We ran r2SCAN on lanthanum scandium copper silicide (LaScCu₄Si₄) in P4/mmm (spin-restricted) and found that its V/N is 16 Å³ per atom.
We ran r²SCAN+rVV10 on potassium gold selenide (K₃AuSe₂) in R-3c and found that its mass per unit volume is 3.85 g/cm3, its decomposition energy (negative if stable) is -48 meV/atom and its E_coh is 3.09 eV atom⁻¹.
When Cs3AuSe2 in R-3c is calculated with r²SCAN+rVV10, the formation enthalpy is -1.1 eV atom⁻¹.
We ran HSEsol on gallium(III) telluride (Ga₂Te₃) in Cc and found that its total magnetic moment per atom is 0.0 μB per atom.
We ran Slack's formula on r²SCAN+rVV10's elastic constants on cesium indium tin telluride (CsInSn₂Te₆) in P1 and found that its lattice thermal conductivity at 300 K from the Slack model is 0.7 W m-1 K-1.
When the Ti-Nb compound TiNb in Cmmm is calculated with PBE, the compression modulus is 138 GPa.
When LiBC in P63/mmc is calculated with r2SCAN, the mass per unit volume is 2.17 g/cm3 and the E_coh is 5.58 eV atom⁻¹.
We ran r2SCAN on Ni₂Ru(CN)₆ in P-31m and found that its V/N is 13 Å³ per atom.
When brownmillerite barium indate is calculated with r2SCAN, the V/N is 17 Å³ per atom. As measured, it has a volume of 16.97 Å³/atom (diffraction).
When AcHCl₂ in P6₃/mmc is calculated with HSE06, the computed direct gap Eg^dir is 6.17 eV, the mass per unit volume is 4.52 g/cm3 and the decomposition energy (negative if stable) is -7 meV/atom.
We ran PBE on InTeI in P2₁/c and found that its V/N is 45 Å³ per atom. In the lab, InTeI (P21/c) shows a volume of 38.96 Å³/atom (diffraction).
When TlBa₂SbTe₄ in C2/m is calculated with HSE06, the computed energy gap is 1.2 eV.
When Ti3Al2B4N3 in P-3m1 is calculated with PBE, the mass per unit volume is 4.48 g/cm3, the decomposition energy (negative if stable) is 115 meV/atom, the E_coh is 6.46 eV atom⁻¹ and the electronic DOS g(EF) is 0.12 per eV per atom.
When barium manganese phosphide (Ba₇Mn₁₆P₁₆) in P4/mmm is calculated with r2SCAN, the formation enthalpy is -1.0 eV atom⁻¹.
We ran r²SCAN+U on cesium silver iron fluoride (CsAgFeF₆) in P4/nmm and found that its formation enthalpy is -2.3 eV atom⁻¹.
When PdCr2O6 in P42/mnm is calculated with PBE, the formation enthalpy is -1.4 eV atom⁻¹.
When Ruddlesden–Popper Sr₃V₂O₇ in I4/mmm is calculated with r²SCAN+U, the mass per unit volume is 5.24 g/cm3 and the decomposition energy (negative if stable) is -2 meV/atom.
When Mg3PN in Imma is calculated with r²SCAN+rVV10, the total magnetic moment per atom is 0.0 μB per atom.
When half-Heusler ZrRuTe is calculated with r2SCAN, the total magnetic moment per atom is 0.0 μB per atom.
When rubidium samarium scandium telluride (Rb₂SmScTe₄) in R-3m is calculated with PBEsol (remark: 4f moments left out), the total magnetic moment per atom is 0.0 μB per atom.
When NaBaSbO₃ in P6₃ is calculated with PBE, the V/N is 20 Å³ per atom.
When Ti₂N₂ClF in P2₁/m is calculated with r²SCAN+rVV10, the formation enthalpy is -2.2 eV atom⁻¹.
We ran r²SCAN+rVV10 on NdPt2B2C in I4/mmm and found that its mass per unit volume is 11.95 g/cm3, its decomposition energy (negative if stable) is 10 meV/atom and its electronic DOS g(EF) is 0.35 per eV per atom.
We ran r2SCAN on ZnSnN2 in Pm and found that its total magnetic moment per atom is 0.0 μB per atom.